Task: estimate the DFT (PBEsol) result for Ga1 O12 Sc3 Y4 (No. 2).
Answer: calculated E<sub>gap</sub> 4.5 eV

Q: What does rev-vdW-DF2 give for Hg1 Pb1 Se2 (No. 38) (under 1 GPa pressure)?
A: The calculated E<sub>gap</sub> is 0.0 eV.

Q: What does HSE06+D3(BJ) give for Hf1 Te6 V1 Zr1 (No. 8) (AFM stacking of FM (110) layers)?
A: The calculated E<sub>gap</sub> is 0.0 eV.

Task: estimate the r2SCAN+D3(BJ) result for Mo3 Se4 Te2 (No. 187).
Answer: calculated E<sub>gap</sub> 0.6 eV

Q: What does B3LYP give for RuAsSe (P21) (+2% biaxial strain in the (001) plane)?
A: The calculated E<sub>gap</sub> is 2.1 eV.

Q: What does hybrid DFT (HSE06) give for NbNi5Mo6 (Immm)?
A: The calculated E<sub>gap</sub> is 0.0 eV.

Q: What does HISS give for Na1 Nb1 O3 (No. 221)?
A: The calculated E<sub>gap</sub> is 3.7 eV.
Experimentally, it has a band gap of 3.29 eV (cubic perovskite).

Q: What does SOGGA11 give for Cr1 N3 V1 Zr1 (No. 156)?
A: The calculated E<sub>gap</sub> is 0.0 eV.

Q: What does DD-r2SCANH give for C<sub>7</sub>H<sub>8</sub>S (No. 4) (under 2 GPa pressure)?
A: The calculated E<sub>gap</sub> is 6.1 eV.

Task: estimate the DFT (LDA) result for Al1 As2 In3 Sb2 (No. 115).
Answer: calculated E<sub>gap</sub> 0.0 eV

Q: What does B1WC give for S2 Sn1 (No. 227) (under 2 GPa pressure)?
A: The calculated E<sub>gap</sub> is 2.1 eV.
When S2 Sn1 (P-3m1) is measured, the band gap is 2.28 eV (single crystal, p-type, halogen-free vapor transport, 5% excess sulfur).

Q: What does DFT (PBEsol) give for Al1 Fe14 Sn1 (No. 65) (+2% (010) biaxial strain, out-of-plane dimension fixed)?
A: The calculated E<sub>gap</sub> is 0.0 eV.

Q: What does r2SCAN+rVV10 give for Ni2GaSnAl (P21/m)?
A: The calculated E<sub>gap</sub> is 0.0 eV.

Q: What does GFN1-xTB (tight binding) give for B4SbAsP2 (Pm) (+4.5% shear strain between [010] and [001])?
A: The calculated E<sub>gap</sub> is 1.5 eV.

Task: estimate the mTASK result for Ga7 In1 S3 Se5 (No. 156) (-4.5% biaxial strain parallel to (0001)).
Answer: calculated E<sub>gap</sub> 2.6 eV

Q: What does DFT (r2SCAN) give for Cd2 Hg3 S3 Se2 (No. 44)?
A: The calculated E<sub>gap</sub> is 0.2 eV.

Task: estimate the B3LYP result for BaTiO3 (P21/m).
Answer: calculated E<sub>gap</sub> 5.6 eV
Measurements on BaTiO3 (P4mm) find a band gap of 3.05 eV (approximate value).

Q: What does DFT (LDA) give for At2 Cl1 Lu1 (No. 160)?
A: The calculated E<sub>gap</sub> is 1.8 eV.

Q: What does DFT (PBEsol) give for Ga2AlN3 (F222)?
A: The calculated E<sub>gap</sub> is 2.4 eV.
Experimentally, Ga2AlN3 (alloy, P63mc) has a band gap of 4.09 eV (film, photoluminescence peak).

Task: estimate the evGW0@r2SCAN result for S1 Se1 Sn1 Zn1 (No. 156).
Answer: calculated E<sub>gap</sub> 1.6 eV

Task: estimate the hybrid DFT (HSE06) result for N2 W1 Zn1 (No. 194).
Answer: calculated E<sub>gap</sub> 0.9 eV

Task: estimate the HSEsol result for Ca2 Se4 Si1 (No. 65).
Answer: calculated E<sub>gap</sub> 0.8 eV

Q: What does DFT (r2SCAN) give for Mn6ZnSnN2 (P4/mmm) (+1% uniaxial strain along [100])?
A: The calculated E<sub>gap</sub> is 0.0 eV.

Task: estimate the DFT (LDA) result for C<sub>20</sub>H<sub>14</sub>N<sub>4</sub> (No. 2).
Answer: calculated E<sub>gap</sub> 2.0 eV